compound; symmetry; case; method; remark; result; experiment
tetragonal As2In4PSb; P-42m, tetragonal; -; r2SCAN0; doubtful: the run may have ended in a false, metastable or unconverged electronic or spin state; calculated smallest direct gap 0.221 eV; -
molybdic anhydride-II; -; uniaxial strain ε = -0.75% along [001]; rVV10; -; calculated smallest direct gap 2.717 eV; MoO3 (orthorhombic alpha-MoO3, Pnma): smallest direct gap = 3.2 eV (nanostructure, diffuse reflectance spectroscopy)
cubic BrCs3O4S; P-43m, cubic; -; DD-RSH-CAM; -; calculated smallest direct gap 8.042 eV; -
rhombohedral As6Ga7P; R3m, rhombohedral; -; HSE06; -; calculated smallest direct gap 1.514 eV; -
rhombohedral In2MgO6Zn2; R3m, rhombohedral; -; HSE06; -; calculated smallest direct gap 2.250 eV; -
monoclinic PtSSe; C2/m, monoclinic; -1.2% (100) biaxial strain; rev-vdW-DF2; -; calculated smallest direct gap 0.880 eV; -
InGaZnO4; R3m; -1% biaxial strain in the (0001) plane; PBEsol; -; calculated smallest direct gap 1.214 eV; unstrained InGaZnO4 (R-3m): band gap = 3.27 eV (powder, optical gap)
monoclinic GeLi2SSe3Sn; Cm, monoclinic; +1.6% biaxial strain in (100), no Poisson relaxation; HSE06; -; calculated smallest direct gap 2.316 eV; -
orthorhombic Cd3SSe4Zn2; Imm2, orthorhombic; -; LDA; -; calculated smallest direct gap 0.558 eV; -
hexagonal Ag2AsPSr2; P-6m2, hexagonal; at a pressure of 4 GPa; HSE06; -; calculated smallest direct gap 0.834 eV; -
RbLiZrF6; P312; -; DD-r2SCANH+SOC; -; calculated smallest direct gap 13.48 eV; -
orthorhombic CdS3Sr2; Immm, orthorhombic; -; evGW0@r2SCAN; -; calculated smallest direct gap 3.552 eV; -
Sr2ZnAs2; P3m1; -; HSE06; -; calculated smallest direct gap 0.302 eV; -
stannite CZGeS; -; -1.5% biaxial strain in (001), no Poisson relaxation; HSE06; -; "calculated smallest direct gap 1.829 eV; energy relative to the unstrained cell 4.714 meV/atom; mean in-plane stress, positive in tension -2.755 GPa"; unstrained Cu2ZnGeS4 (stannite, I-42m): band gap = 2.25 eV (300 K, direct)
triclinic Al2BaSe6Si; P1, triclinic; +2.4% biaxial strain in (010), no Poisson relaxation; PBEsol; -; calculated smallest direct gap 2.484 eV; -
orthorhombic silver aluminum ditelluride (AgAlTe2); Pmn21, orthorhombic; -; r2SCAN+SOC; -; calculated smallest direct gap 0.390 eV; AgAlTe2 (I-42d): band gap = 2.27 eV (300 K, room-temperature measurement quoted from Tell et al.)
rhombohedral AlBi2O6Sc; R3, rhombohedral; -; HSE06; -; calculated smallest direct gap 4.155 eV; -
monoclinic HfO4Zn2; C2/m, monoclinic; -0.5% (010) biaxial strain; r2SCAN+D3(BJ)-ATM; -; calculated smallest direct gap 3.358 eV; -
tetragonal Cu2GaS4Y; I-4, tetragonal; -; PBEsol; -; calculated smallest direct gap 1.379 eV; -
GeC; P42/mnm; -; DSH; -; calculated smallest direct gap 3.438 eV; -
monoclinic AuGaSe3Zn; Cm, monoclinic; -; HSE06; -; calculated smallest direct gap 0.451 eV; -
RbBa2TaO5; Immm; -1.6% biaxial strain in the (010) plane; r2SCANh; -; calculated smallest direct gap 4.750 eV; -
KIrTe2; P-3m1; -; PBEsol0; -; "calculated smallest direct gap 2.563 eV; shear modulus (Hill average) 32.20 GPa; Young's modulus (Hill average) 80.77 GPa; elastic constant C11 128.7 GPa; elastic constant C12 42.31 GPa; elastic constant C13 28.78 GPa"; -
orthorhombic BrClLuScTe2; Pmm2, orthorhombic; +3% biaxial strain in (001), no Poisson relaxation; HISS; -; calculated smallest direct gap 2.345 eV; -